Crystal  Symmetry  Case  Theory  Remark  Volume [Å³ per atom]  measured
YRh2B2C  I4/mmm  at 20 GPa  PET-OMat-S (machine-learned potential)  -  11.4  -
Au2YMg  Amm2, orthorhombic  -  PBEsol  -  21.3  -
CO2  Cmce, orthorhombic  pressurized to 2 GPa  LDA  -  10.7  CO2 (Pa-3) at ambient pressure: volume = 14.82 Å³/atom (150 K, diffraction)
Ag5Au2SnSb  Imm2  -  PBEsol  -  19.2  -
Ga3BAs4  P3m1, trigonal  -  MACE-MPA-0 (machine-learned potential)  -  21.4  -
C17H22B10  P-1  at 2 GPa  r2SCAN+D4  -  8.1  C17H22B10 (P-1) at ambient pressure: volume = 9.63 Å³/atom (293 K, diffraction)
spinel ZnGa2O4  Fd-3m  +0.5% biaxial strain in the (001) plane  PBEsol  -  10.4  -
CuNiCoAl  Pmmm, orthorhombic  -  HSEsol  doubtful  11.6  -
MgAg2TiSe4  I-4  -  r2SCAN  -  26.1  -
COTe  R3m  at 2 GPa  PBEsol+D3  -  21.2  -
Pd2Ge  I4/mmm, tetragonal  -  MS2  -  16.2  -
Pd4VW  P4/mmm, tetragonal  -  PET-OMat-S (machine-learned potential)  -  15.0  -